Calculated properties

We ran r²SCAN0 on ZnAg2SiO4 (space group I-4, tetragonal) and found that its reflectance at 589 nm is 8.589 %, its refractive index at 589 nm is 1.829, its extinction coefficient at 589 nm is 0.000, its refractive index at 193 nm is 2.000 and its extinction coefficient at 193 nm is 0.279.
When ZrNbCN (space group Pmma) (+1% biaxial strain in the (001) plane) is calculated with AM05, the reflectance at 589 nm is 35.12 %, the refractive index at 589 nm is 2.527, the extinction coefficient at 589 nm is 1.772, the refractive index at 193 nm is 2.095 and the extinction coefficient at 193 nm is 2.149.
When In2GaTe2S (space group P4mm) is calculated with LAK, the reflectance at 589 nm is 31.62 %, the refractive index at 589 nm is 2.733, the extinction coefficient at 589 nm is 1.433, the refractive index at 193 nm is 1.198 and the extinction coefficient at 193 nm is 2.144.
When CaIrO3-type magnesium metasilicate is calculated with DFT-PBEsol, the reflectance at 589 nm is 9.168 %, the refractive index at 589 nm is 1.869, the extinction coefficient at 589 nm is 0.000, the refractive index at 193 nm is 2.096 and the extinction coefficient at 193 nm is 0.153. When MgSiO3 (enstatite) is measured, the refractive index is 1.66 (at 589 nm, single listed value).
We ran DFT (LDA) on SnZrS2Te2 (space group P-3m1, trigonal) and found that its reflectance at 589 nm is 27.73 %, its refractive index at 589 nm is 2.833, its extinction coefficient at 589 nm is 0.995, its refractive index at 193 nm is 1.768 and its extinction coefficient at 193 nm is 2.123.
When HgIr7 (space group Fm-3m, cubic) ((111) biaxial strain, ε_∥ = -1.5%, ε_⊥ = 0) is calculated with DFT-r2SCAN, the reflectance at 589 nm is 75.74 %, the refractive index at 589 nm is 2.449, the extinction coefficient at 589 nm is 5.337, the refractive index at 193 nm is 1.162 and the extinction coefficient at 193 nm is 1.873.
We ran r²SCAN+D3(BJ) on Hg4Se3S (space group Pm, monoclinic) (remark: doubtful: the cells may differ in a second way, such as a distortion that only some of them made, so their differences needn't come from the stated change) and found that its reflectance at 589 nm is 30.14 %.
We ran WC on chalcopyrite CdSnAs2 (space group I-42d) and found that its reflectance at 589 nm is 38.39 %, its refractive index at 589 nm is 3.375, its extinction coefficient at 589 nm is 1.665, its refractive index at 193 nm is 1.051 and its extinction coefficient at 193 nm is 2.308. As measured, it has a refractive index of 3.7 (experimental value quoted from a compilation).
When Ti5TaSiC3 (space group P3m1) is calculated with DFT-PBEsol, the reflectance at 589 nm is 50.99 %, the refractive index at 589 nm is 3.182, the extinction coefficient at 589 nm is 2.912, the refractive index at 193 nm is 1.577 and the extinction coefficient at 193 nm is 2.375.
When Ga8Mn3Hf (space group P3m1, trigonal) is calculated with DFT-PBEsol, the reflectance at 589 nm is 59.92 %, the refractive index at 589 nm is 3.336, the extinction coefficient at 589 nm is 3.807, the refractive index at 193 nm is 0.757 and the extinction coefficient at 193 nm is 2.696.
When tantalum phosphide (TaP) (space group I41md, tetragonal) (biaxial ε_∥ = +1.5%, (100) plane) is calculated with SCAN, the reflectance at 589 nm is 47.20 %, the refractive index at 589 nm is 4.140, the extinction coefficient at 589 nm is 2.223, the refractive index at 193 nm is 2.544 and the extinction coefficient at 193 nm is 2.658.
We ran DFT-PBEsol on Sn5S2SeTe2 (space group I4mm, tetragonal) and found that its reflectance at 589 nm is 62.51 %, its refractive index at 589 nm is 4.106, its extinction coefficient at 589 nm is 4.211, its refractive index at 193 nm is 1.081 and its extinction coefficient at 193 nm is 2.030.
When TiSn3SSe7 (space group Pm) is calculated with r²SCAN+D3(BJ), the reflectance at 589 nm is 30.81 %, the refractive index at 589 nm is 3.225, the extinction coefficient at 589 nm is 0.891, the refractive index at 193 nm is 2.000 and the extinction coefficient at 193 nm is 2.302.
We ran DFT-r2SCAN on Mn2NiFeO6 (space group R3, rhombohedral) (lattice parameters set to FeNiTi2O6 values) and found that its reflectance at 589 nm is 32.66 %, its refractive index at 589 nm is 3.365, its extinction coefficient at 589 nm is 0.968, its refractive index at 193 nm is 1.527 and its extinction coefficient at 193 nm is 1.508.
We ran HSE06+BSE on LuYH2O2S2 (space group Pm, monoclinic) (biaxial ε_∥ = +2.4%, (001) plane) and found that its reflectance at 589 nm is 15.71 % and its refractive index at 589 nm is 2.313.
We ran TPSS on 4H-germanium (space group P63/mmc, hexagonal) (shear strain of +1.5% between the [11-20] and [1-100] directions) (remark: doubtful: the k-mesh, or the interpolation on it, may be too coarse) and found that its reflectance at 589 nm is 49.26 % and its refractive index at 589 nm is 4.818. When unstrained Ge (diamond, Fd-3m) is measured, the refractive index is 4 (298 K).
We ran DFT-PBEsol on ZrIr (space group Pmma) (remark: doubtful: two programs disagree under PBEsol) and found that its reflectance at 589 nm is 57.08 %, its refractive index at 589 nm is 3.067 and its extinction coefficient at 589 nm is 3.470.
When In2Al2NAs3 (space group P3m1) (on the lattice of In2Ga2NAs3) is calculated with DFT-PBEsol, the reflectance at 589 nm is 33.27 %, the refractive index at 589 nm is 3.652, the extinction coefficient at 589 nm is 0.498, the refractive index at 193 nm is 1.313 and the extinction coefficient at 193 nm is 2.426.
We ran DFT-PBEsol on MoW4Nb3 (space group P4/mmm, tetragonal) (uniaxial ε_[110] = -3%, ε_⊥ = 0) and found that its reflectance at 589 nm is 59.57 %, its refractive index at 589 nm is 3.484, its extinction coefficient at 589 nm is 3.790, its refractive index at 193 nm is 1.077 and its extinction coefficient at 193 nm is 3.404.
When Zn17Y2 (space group R-3m, rhombohedral) is calculated with BEEF-vdW, the reflectance at 589 nm is 71.37 %, the refractive index at 589 nm is 3.612, the extinction coefficient at 589 nm is 5.403, the refractive index at 193 nm is 0.325 and the extinction coefficient at 193 nm is 1.997.
We ran DFT-PBEsol on copper aluminum disulfide (CuAlS2) (space group Cm, monoclinic) and found that its reflectance at 589 nm is 28.11 %, its refractive index at 589 nm is 3.213, its extinction coefficient at 589 nm is 0.358, its refractive index at 193 nm is 2.227 and its extinction coefficient at 193 nm is 2.224. Experimentally, CuAlS2 (chalcopyrite, I-42d) has a refractive index of 2.4.
When Sn2RuRhBa (space group P4/nmm, tetragonal) is calculated with DFT-PBEsol, the reflectance at 589 nm is 57.81 %, the extinction coefficient at 589 nm is 3.246, the refractive index at 193 nm is 1.903 and the extinction coefficient at 193 nm is 1.728.
We ran TPSS on PbSiCSn (space group Pmm2) and found that its reflectance at 589 nm is 60.87 %, its refractive index at 589 nm is 3.329, its extinction coefficient at 589 nm is 3.910, its refractive index at 193 nm is 1.220 and its extinction coefficient at 193 nm is 1.952.
When MnW2Ti (space group P4/nmm, tetragonal) (biaxial ε_∥ = +2.4%, (001) plane) is calculated with LAK, the reflectance at 589 nm is 56.01 %, the refractive index at 589 nm is 4.090, the extinction coefficient at 589 nm is 3.359, the refractive index at 193 nm is 1.169 and the extinction coefficient at 193 nm is 2.962.
When PbCdSeTe (space group P4/nmm, tetragonal) (pressure: 2 GPa) is calculated with DFT-r2SCAN (remark: doubtful), the reflectance at 589 nm is 47.76 %, the refractive index at 589 nm is 4.345 and the extinction coefficient at 589 nm is 2.168.
We ran LC-ωPBE on MgCu2SiSSe3 (space group Cm, monoclinic) (lattice parameters set to Cu2MnSiSSe3 values) and found that its reflectance at 589 nm is 11.77 %, its refractive index at 589 nm is 2.045, its extinction coefficient at 589 nm is 0.000, its refractive index at 193 nm is 2.406 and its extinction coefficient at 193 nm is 0.000.
When Hg3BiI3 (space group Pm) is calculated with MN15-L, the reflectance at 589 nm is 29.72 %, the refractive index at 589 nm is 3.139, the extinction coefficient at 589 nm is 0.858, the refractive index at 193 nm is 1.603 and the extinction coefficient at 193 nm is 1.573.
We ran DFT-r2SCAN on Zr2Co2Li (space group Immm) (-3% uniaxial strain along [010], other dimensions held) and found that its reflectance at 589 nm is 56.13 %, its refractive index at 589 nm is 3.369, its extinction coefficient at 589 nm is 3.410, its refractive index at 193 nm is 0.896 and its extinction coefficient at 193 nm is 2.369.
When Ga5In3Sb5As3 (space group Pmm2, orthorhombic) is calculated with DFT-r2SCAN, the reflectance at 589 nm is 40.56 %, the refractive index at 589 nm is 4.140, the extinction coefficient at 589 nm is 1.201 and the extinction coefficient at 193 nm is 2.372.
We ran DFT-PBEsol on NiCr3 (space group Pm-3n, cubic) (biaxial ε_∥ = +0.5%, (001) plane) and found that its reflectance at 589 nm is 71.27 %, its refractive index at 589 nm is 3.355, its extinction coefficient at 589 nm is 5.268, its refractive index at 193 nm is 0.926 and its extinction coefficient at 193 nm is 2.293.
When TlAuI4 (space group C2/m, monoclinic) (pressure: 2 GPa) is calculated with DFT-PBEsol, the reflectance at 589 nm is 29.93 %, the refractive index at 589 nm is 1.958, the extinction coefficient at 589 nm is 1.558, the refractive index at 193 nm is 1.319 and the extinction coefficient at 193 nm is 1.489.
When HgCd4O5 (space group I4/m, tetragonal) is calculated with MS-PBEl, the reflectance at 589 nm is 24.78 %, the refractive index at 589 nm is 2.835, the extinction coefficient at 589 nm is 0.607, the refractive index at 193 nm is 1.970 and the extinction coefficient at 193 nm is 1.053.